Simulation summary

At the r²SCAN level, the calcium lanthanum zinc telluride Ca3La2Zn4Te3 (space group P-3m1, no. 164) shows an atomic volume of 28 Å3/atom. At the r²SCAN level, the thallium tantalum selenide TlTaSe2 (space group P-6m2, no. 187) shows an atomic volume of 23 Å3/atom. At the r²SCAN level, cubic pyrochlore Y2Ge2O7 shows an atomic volume of 11 Å3/atom. Experimentally, Y2Ge2O7 (P43212) has a volume of 13.01 Å³/atom (295 K, diffraction). At the r²SCAN level, Li3RhPd (space group R-3m) shows an atomic volume of 14 Å3/atom. According to PBEsol, PdOsSb2Se2 (space group P2_1, no. 4) has an atomic volume of 20 Å3/atom. At the r²SCAN level, the Ca-Pd-In compound Ca2PdIn (space group P4/mmm, no. 123) shows an atomic volume of 25 Å3/atom. At the PBE level, NaCl-type ThN shows an atomic volume of 17 Å3/atom. Experiment gives it a volume of 17.07 Å³/atom (diffraction). At the r²SCAN level, the Hf-Al compound HfAl2 (space group Fd-3m, no. 227) shows an atomic volume of 17 Å3/atom. According to r²SCAN, Al2O2Te (space group Cmc21) has an atomic volume of 17 Å3/atom. At the r²SCAN level, PmErIn2 (space group Fm-3m) shows an atomic volume of 27 Å3/atom. According to r2SCAN+rVV10, Ba2Bi4GeS10 (space group P42/mbc) has an atomic volume of 26 Å3/atom. According to r2SCAN+rVV10, the thallium indium sulfide TlInS2 (space group P6_3/mmc, no. 194) has an atomic volume of 24 Å3/atom. Measurements on TlInS2 (R-3m) find a volume of 23.39 Å³/atom (diffraction). At the r2SCAN+rVV10 level, the mercury zinc telluride HgZn3Te4 (space group I-42m, no. 121) shows an atomic volume of 30 Å3/atom. According to r2SCAN+rVV10, the potassium beryllium fluoride KBeF3 (space group Pnma, no. 62) has an atomic volume of 14 Å3/atom. At the r²SCAN level, the copper zirconium telluride CuZr3Te6 (space group P31m, no. 157) (no spin) shows an atomic volume of 29 Å3/atom. At the r²SCAN level, the Hf-Au-Be compound HfAuBe (space group P-62m, no. 189) shows an atomic volume of 16 Å3/atom. At the r²SCAN level, KCdAs3O6 (space group P3, no. 143) shows an atomic volume of 17 Å3/atom. At the r2SCAN+rVV10 level, α-BaTi(PO4)2 shows an atomic volume of 14 Å3/atom. At the r²SCAN level, the Li-Y-Sn compound LiY2Sn6 (space group Cmmm, no. 65) shows an atomic volume of 25 Å3/atom. At the r2SCAN+rVV10 level, KScSeS (space group P2/m) shows an atomic volume of 24 Å3/atom. At the r2SCAN+rVV10 level, Al2SeS4 (space group I4/m) shows an atomic volume of 21 Å3/atom. At the r²SCAN level, the lanthanum magnesium zirconium oxide La2MgZrO6 (space group P2_1/m, no. 11) shows an atomic volume of 13 Å3/atom. At the optB86b-vdW level, the lithium tantalum sulfide Li2Ta3S6 (space group C2/m, no. 12) (no spin) shows an atomic volume of 17 Å3/atom. According to r²SCAN, the cesium gallium chromium oxide CsGaCr2O8 (space group P-3m1, no. 164) has an atomic volume of 17 Å3/atom. At the r²SCAN level, KYSi (space group P4/nmm) shows an atomic volume of 34 Å3/atom. At the r²SCAN level, SnS (space group P1) shows an atomic volume of 26 Å3/atom. As measured, SnS (Pnma) has a volume of 24.54 Å³/atom (diffraction). According to PBEsol, the yttrium oxide Y2O3 (space group R-3c, no. 167) has an atomic volume of 14 Å3/atom. As measured, Y2O3 (Ia-3) has a volume of 14.87 Å³/atom (diffraction). According to PBEsol, KMoO3F (space group Pnma, no. 62) has an atomic volume of 16 Å3/atom. According to r²SCAN, Rb2Hf2SnO7 (space group P-1) has an atomic volume of 17 Å3/atom. At the r2SCAN+rVV10 level, KH4ClF4 (space group I-42m, no. 121) shows an atomic volume of 16 Å3/atom. According to r²SCAN, K2HfAs6O12 (space group P2_1/c, no. 14) has an atomic volume of 19 Å3/atom. According to r²SCAN, Cs2InF5 (space group Cmmm) has an atomic volume of 21 Å3/atom.